{"compound": "W2MoSe6", "space_group": "P-6m2", "system": "at 1.5 GPa", "method": "r2SCAN+D3(BJ)", "atomic volume [Å³/atom]": 20.4}
{"compound": "FrCu3S2", "space_group": "P-3m1", "method": "PBEsol", "atomic volume [Å³/atom]": 27.1}
{"compound": "La2Co2Ga", "space_group": "R-3m", "method": "PBEsol", "atomic volume [Å³/atom]": 24.4}
{"compound": "stannic sulfide", "space_group": "R-3m", "method": "BEEF-vdW", "atomic volume [Å³/atom]": 25.5}
{"compound": "Cd2Zn2STe3", "space_group": "R3m", "method": "Stillinger-Weber (force field)", "atomic volume [Å³/atom]": 28.4}
{"compound": "Mg2Au5P2", "space_group": "P4/mmm", "method": "r2SCAN", "atomic volume [Å³/atom]": 17.8}
{"compound": "ScCoF6", "space_group": "R-3", "method": "r2SCAN", "atomic volume [Å³/atom]": 13.2}
{"compound": "AgI3", "space_group": "R-3m", "system": "at 3 GPa", "method": "HSE06", "atomic volume [Å³/atom]": 35.5}
{"compound": "MgPt4PdSb", "space_group": "P4/mmm", "method": "r2SCAN", "atomic volume [Å³/atom]": 16.9}
{"compound": "GaHfZr2N4", "space_group": "P2/m", "method": "PBEsol", "atomic volume [Å³/atom]": 11.2}
{"compound": "arsenic dioxide", "space_group": "Pmna", "system": "under 6 GPa", "method": "rev-vdW-DF2", "atomic volume [Å³/atom]": 12.5, "experimental value": "AsO2 (Pnma) at ambient pressure: volume = 13.63 Å³/atom (diffraction)"}
{"compound": "Mg4GaSn5", "space_group": "P4/mmm", "method": "MS-PBEl", "atomic volume [Å³/atom]": 23.5}